Computed values

Formula	Symmetry	Functional	Result	measured
SrTeO3	C2/c, monoclinic	r²SCANh	volume 18.9 Å³ per atom	volume 18.33 Å³/atom (diffraction)
V2Mo2O11	Pmn21	r²SCAN+U	density 3.88 g/cm³; energy above competing phases 30 meV/atom	-